DFT results

Formula  Space group  Theory  Atomic volume [Å3/atom]  expt.
Sn$_{4}$Ni$_{3}$  C2/m  rev-vdW-DF2  18.0  volume 17.86 Å³/atom (diffraction)
cubic double perovskite WMgBa$_{2}$O$_{6}$  -  MS2  13.2  volume 13.32 Å³/atom (diffraction)
beta-FeB  -  vdW-DF3-opt2  7.8  volume 8.23 Å³/atom (300 K, diffraction)
Tm2CdS4  Fd-3m  LAK  25.2  -